Calculated properties

C20H14F4O4 (#2) / HSE06+D3(BJ) / volume: 10.3 Å³/atom; vs experimental value: volume = 10.56 Å³/atom (203 K, diffraction)
GeF4 (#15) / GAM / computed band gap: 5.89 eV
cubic Cu3N, -0.8% biaxial strain in the (110) plane / LDA / energy relative to the unstrained cell: 1.077 meV/atom / mean in-plane stress, positive in tension: -1.611 GPa
LiGeBiSe3 (#156), P3m1 order with 50% unlike pairs / r2SCAN / energy relative to the P3m1 order with 33% unlike pairs: 0.648 meV/atom
cubic perovskite CaTiO3 / LDA+U / energy relative to the Pnma structure: 91.44 meV/atom
Ba3LaCu4 (#123) / HSE06 / density of states within about 0.2 eV of the Fermi level: 0.729 states/eV per atom
ordered Hf0.5Zr0.5O2 (#65) / SCAN0 / computed band gap: 6.42 eV
Mg6SnO8 (#225) / MACE-MPA-0 (machine-learned potential) / lowest optical phonon at the zone centre (negative if imaginary): 149.7 cm⁻¹
Rb2FeBr5 (#107) / r2SCAN (remark: not the ground state) / largest spin moment on one atom: 3.875 μB
A15 V3Pt, -2% uniaxial strain along [111] / MEAM (force field) / energy relative to the unstrained cell: 2.135 meV/atom / uniaxial stress, positive in tension: -2.467 GPa
FePd2Se2 (#72) / r2SCAN / net moment: 0.49 μB/atom
Sn2Si4C5Ge (#25), at 10 GPa / PET-OMat-S (machine-learned potential) / volume: 12.8 Å³/atom